Simulation summary

| formula | symmetry | system | functional | remark | result | experimental value |
|---|---|---|---|---|---|---|
| anatase TiO2 | - | [001] axis strained uniaxially by +2.4% | rev-vdW-DF2 | doubtful: the differences between the cells may be largely numerical noise or rounding; without LO-TO splitting | top zone-centre optical mode 622 cm-1 | unstrained TiO2 (anatase, I41/amd): highest zone-centre phonon = 639 cm⁻¹ (powder, Raman) |
| In2B2SbAs2P | Pmm2 | - | PET-OMat-S (machine-learned potential) | - | bulk modulus B0 72 GPa | - |
| RbSrLaTeO6 | F-43m | - | DFT-PBE | - | cell volume per atom 16.0 Å³/atom | - |
| perovskite-type RbNbO3 | Amm2, no. 38 | - | DFT-PBEsol | without LO-TO splitting | top zone-centre optical mode 594 cm-1 | - |
| PbZnSSe | P63mc | on the lattice of PbCdSSe | rev-vdW-DF2 | - | hole eff. mass (directional harmonic avg.) 0.596 mₑ | - |
| GeSn2N4 | Pm, no. 6 | - | DFT-PBE | - | cell volume per atom 15.4 Å³/atom | - |
| V6GaSi | Pm-3, no. 200 | - | DFT-PBEsol | - | cell length a 4.687 Å; density 6.505 g/cm3; nearest-neighbor distance averaged over all atoms 2.356 Å; shortest center-to-vertex distance in the Si coordination polyhedron 2.604 Å; distance from Si to its farthest first-shell neighbor 2.604 Å | - |
| ordered Sn0.5Ge0.5S | Cm, no. 8 | -0.75% (001) biaxial strain | DFT (LDA) | - | lattice strain perpendicular to the (001) planes 0.671 % | - |
| GaC | P63/mmc | on the lattice of NbC | DFT-PBE | - | DOS within ~0.2 eV of EF 0.475 states/eV per atom; average Fermi velocity 6.058 10⁵ m/s | - |
| Pb2ZrSnO6 | P4mm, no. 99 | - | DFT-PBEsol | - | enthalpy of formation -2.03 eV/atom | - |
| LaYAl2O6 | R32, no. 155 | [0001] axis strained uniaxially by +1.2% | DFT-PBEsol | doubtful | hole eff. mass (directional harmonic avg.) 1.659 mₑ | - |
| HfMoTiN3 | Imm2, no. 44 | +2% (001) biaxial strain | PET-MAD-S 1.6 (machine-learned potential) | - | cell volume per atom 10.7 Å³/atom | - |
| 4H-Ag | P63/mmc | started as P63/mmc | SCC-DFTB (tight binding) | - | cell volume per atom 19.3 Å³/atom | volume = 18.04 Å³/atom (diffraction) |
| diamond (C) | - | under 12 GPa | PET-MAD-S 1.6 (machine-learned potential) | - | cell volume per atom 5.5 Å³/atom | C (Fd-3m) at ambient pressure: volume = 5.67 Å³/atom (303 K, diffraction) |
| cubic CsO4Cl | - | uniaxial [110] strain of +1%, laterally clamped | DFT-PBE | without LO-TO splitting | top zone-centre optical mode 1014 cm-1 | - |
| 3C-SiC | F-43m | - | DFT-PBE | - | calculated min. direct gap 4.542 eV | smallest direct gap = 6.0 eV (cubic, 300 K) |
| Mo4SSe3Te4 | Pm, no. 6 | [010] axis strained uniaxially by -1.6% | rev-vdW-DF2 | - | strain-induced change in total energy 2.718 meV atom⁻¹; σ_uniaxial (tensile > 0) -2.406 GPa | - |
| Bi2As2SeS3Te2 | - | sheet | DFT-PBEsol | - | calculated min. direct gap 0.828 eV | - |
| Mn2AlB2 MAB phase | Cmmm | spins alternating (100) planes | DFT (LDA) | doubtful: it includes the strain energy of another functional's geometry | energy referenced to the solution from a ferromagnetic initial guess -4.36 meV per Mn atom | - |
| ordered SnS0.5Se0.5 | Pmm2, no. 25 | [010] axis strained uniaxially by -1.5% | PET-OMat-S (machine-learned potential) | - | lowest zone-center optical phonon frequency (negative if imaginary) -62.44 cm-1 | - |
| RuCu9Al2 | P-3m1, no. 164 | under 5 GPa | DFT (r2SCAN) | - | volumetric strain -2.794 % | - |
| MgZn2HgSe4 | Pmm2 | +0.5% biaxial strain in the (001) plane | MACE-MPA-0 (machine-learned potential) | without LO-TO splitting | top zone-centre optical mode 278 cm-1 | - |
| Ga2AlAs3 | Imm2, no. 44 | [010] axis strained uniaxially by +0.8% | HSE06@PBE | - | calculated electronic band gap 1.32 eV | - |
| Ga2Al2N3As | P3m1 | - | DFT-PBE | - | cell volume per atom 13.6 Å³/atom | - |